First-principles data

Crystal  Symmetry  System  Theory  Remark  Result  experiment
cubic potassium europium tantalum oxide (KEuTa2O6)  Fm-3m  -  r²SCAN  -  volume 13 Å³ per atom  -
cubic perovskite NbBaO3  Pm-3m  -  GGA-PBE  -  volume 14 Å³ per atom  volume 13.18 Å³/atom (diffraction)
trigonal La2AsH3  P-3m1  -  r²SCAN  -  energy of formation -1.1 eV per atom  -
monoclinic BiCsP2S6  P21  -  r2SCAN+rVV10  -  density 3.76 g/cm³; energy above competing phases -20 meV/atom; cohesive energy 3.54 eV/atom  -
triclinic Hg2B2O5  P-1  -  r²SCAN  -  net moment 0.0 μB per atom  -
triclinic manganese chromium vanadium oxide (MnCrVO6)  P-1  -  r2SCAN+U  -  calculated least direct gap 1.45 eV  -
CsNa2BP2  I4/mmm  -  an optimally tuned hybrid (PBE-based, with a spin-orbit correction)  -  calculated excess of the least direct gap over the band gap, by the optimally tuned hybrid 0.15 eV  -
orthorhombic CoAsS  Pmn21  -  HSE  -  calculated least direct gap 1.78 eV  -
orthorhombic lithium aluminum phosphide (Li3AlP2)  Ibam  -  GGA-PBE  -  energy of formation -0.8 eV per atom  -
cubic lithium platinum silicide (Li2PtSi)  F-43m  -  r²SCAN  -  shear modulus 52 GPa; Young's modulus 134 GPa  -
triclinic FeS2O6F2  P-1  -  r2SCAN+U  -  volume 14 Å³ per atom  -
spinel CdCr2O4  Fd-3m  -  r2SCAN+U  -  volume 11 Å³ per atom  volume 11.34 Å³/atom (diffraction)
rhombohedral Cr12BeGeO21  R3  gap: own, wavelength: 589, thickness: 500  r2SCAN+U  -  calculated height of the onset of absorption above the band gap 0.24 eV; calculated Kane energy of the transition across the least direct gap 0.02 eV; refractive index at 589 nm 2.52; birefringence at 589 nm 0.047  -
Ba2Mn2SnAs4  Pm  -  r²SCAN  -  largest atomic moment 4.04 μB; magnetisation 0.00 T; size of the spin polarisation at Fermi level 81 %; lead of parallel spins over the best other order -173 meV per magnetic atom  -
perovskite IrSrO3  Pnma  -  GGA-PBE  -  net moment 0.0 μB per atom  -
tetragonal zinc aluminum chromium oxide (ZnAlCrO4)  P-4m2  -  r2SCAN+U  -  density 5.01 g/cm³  -
monoclinic sodium lutetium molybdenum oxide (NaLuMo2O8)  P2  -  r²SCAN  -  calculated least direct gap 3.03 eV  -
triclinic CP2O3NF3  P1  -  r2SCAN+D4  -  volume 15 Å³ per atom  -
rhombohedral silver gold iridium oxide (AgAuIr2O4)  R-3m  -  HSE  -  calculated least direct gap 1.87 eV  -
hexagonal K3Bi  P63/mmc  -  r2SCAN+rVV10  -  shear modulus 7 GPa; Young's modulus 18 GPa  -
tetragonal TiMo8Pt intermetallic  P4mm  -  GGA-PBE  -  bulk modulus 239 GPa  -
MgZnTi2O6  R-3  -  r²SCAN  the crystal is unstable  energy given off on taking up solid Si 2.52 eV per Si atom  -
orthorhombic ReOsIr intermetallic  Pnma  -  GGA-PBE  -  energy of formation -0.2 eV per atom  -
Mn2N  P4/nmm  -  GGA-PBE  -  energy of formation -0.2 eV per atom  -
AgPb2BiSe4  Cmmm  -  r2SCAN+rVV10  -  bulk modulus 56 GPa  -
NOI  Pmc21  -  r2SCAN+D4  -  density 2.46 g/cm³; energy above competing phases 414 meV/atom  -
tetragonal Sn2Cs2IBr5  P4/mbm  -  r2SCAN+rVV10  -  volume 39 Å³ per atom  -
tetragonal CaP2N4  I-4  -  r²SCAN  -  net moment 0.0 μB per atom  -
tetragonal K2OsO6H4  I4/mmm  -  r2SCAN+rVV10  -  net moment 0.0 μB per atom  -
orthorhombic ordered RbI1.5Br1.5  Pmc21  -  r2SCAN+rVV10  -  energy of formation -1.0 eV per atom  -
ThBC  C2/m  -  r²SCAN  -  bulk modulus 134 GPa  -
Mn5Ga3Al2  P4/mmm  double counting: fixed, kelvin: 600  PBEsol+DMFT at 600 K with a fixed double counting, paramagnetic  -  paramagnet's gap by DMFT 0.0 eV; paramagnet's largest lasting local moment along one axis by DMFT 2.9 μB; largest instantaneous local moment along one axis by DMFT 3.21 μB  -